{"formula": "SrHgBi", "sg": "P6_3mc, #186", "xc": "HSE06 hybrid DFT", "remark": "doubtful", "atomic volume [Å^3/atom]": 32.6}
{"formula": "W2Pd4CdAu", "sg": "R-3m, #166", "case": "2 + 2 superlattice", "xc": "DFT (PBEsol)", "atomic volume [Å^3/atom]": 15.5}
{"formula": "SrCuSi2", "sg": "Cmcm, #63", "xc": "MACE-MPA-0 (machine-learned potential)", "atomic volume [Å^3/atom]": 19.4}
{"formula": "Y3ZrIr2Rh2", "sg": "P4mm, #99", "case": "2 + 2 superlattice", "xc": "r2SCAN meta-GGA", "atomic volume [Å^3/atom]": 19.5}
{"formula": "Ti3MoCu2", "sg": "P4/mmm, #123", "xc": "PET-OMat-S (machine-learned potential)", "atomic volume [Å^3/atom]": 15.0}
{"formula": "NbAs (niobium monoarsenide)", "sg": "I4_1md, #109", "xc": "PET-MAD-S 1.6 (machine-learned potential)", "atomic volume [Å^3/atom]": 17.6, "lab value": "volume 17.39 Å³/atom (diffraction)"}
{"formula": "AgAuC2O6", "sg": "R-3, #148", "case": "1 + 1 superlattice", "xc": "DFT (PBEsol)", "atomic volume [Å^3/atom]": 11.4}
{"formula": "ZrSnS2TeSe", "sg": "Cc, #9", "case": "1 + 1 superlattice", "xc": "SevenNet-l3i5 (machine-learned potential)", "atomic volume [Å^3/atom]": 27.5}